Calculated properties

Calculations on Li₂Bi (space group #227) (lattice fixed to that of Au₂Bi) with TPSS yield a density of states within about 0.2 eV of the Fermi level of 0.538 states/eV per atom. Calculations on WC-type MoP with DFT-PBEsol yield a density of states within about 0.2 eV of the Fermi level of 0.402 states/eV per atom and a mean Fermi velocity of 6.070 10⁵ m/s. With PBE+U, we obtain for K2SrV2O7 (space group I4/mmm) a lattice constant a of 3.858 Å and a lattice constant c of 21.39 Å. Calculations on Ba₂ZrTiO₆ (space group #123) (input structure in space group P4/mmm) with MACE-MPA-0 (machine-learned potential) yield a formation energy of -3.28 eV per atom. With DFT (LDA), we obtain for CuTe (space group P63/mmc) a density of states within about 0.4 eV of the Fermi level of 0.307 states/eV per atom. Calculations on TiW (space group #11) with DFT-r2SCAN (remark: without LO-TO splitting) yield a highest zone-center phonon frequency of 266 cm⁻¹. With DFT-PBE, we obtain for rutile SnO₂ (space group #136) (+1% (001) biaxial strain) (remark: without LO-TO splitting) a highest zone-center phonon frequency of 666 cm⁻¹. Experimentally, unstrained SnO2 (rutile (cassiterite), P42/mnm) has a highest zone-centre phonon of 773 cm⁻¹ (Raman). Calculations on TaTiSi₂ (space group #65) with r²SCAN+rVV10 yield a density of states within about 0.2 eV of the Fermi level of 0.474 states/eV per atom.